Calculated properties

Calculations on C₈O₄Se₂ (Pca2₁) with TASK yield a calculated min. direct gap of 1.947 eV.
With DFT-HSE06, we obtain for YTaN₂O (P4mm) a cell volume per atom of 14 A^3/atom.
With DFT-r2SCAN, we obtain for RuCo₂NiAl₂ intermetallic (P3m1) a cell volume per atom of 12 A^3/atom.
Calculations on the molybdenum iridium silicide MoIrSi (Pnma) with PET-OMat-S (machine-learned potential) yield a B0 of 259 GPa.
Calculations on Nb (Im-3m) with TM yield a cell volume per atom of 18 A^3/atom. Measurements on it find a volume of 17.98 Å³/atom (diffraction).
Calculations on the calcium silver fluoride CaAgF₄ (I4/mcm) with SevenNet-l3i5 (machine-learned potential) yield a B0 of 68 GPa.
With N12-SX, we obtain for LiCo₂IO₆ (R3) (biaxial ε∥ = +1.5%, (10-10) plane) a calculated min. direct gap of 2.536 eV.
With DFT-PBEsol, we obtain for IrCo2Ni8 (C2/m) (-3% uniaxial strain along [010]) a calculated band-gap energy of 0.0 eV.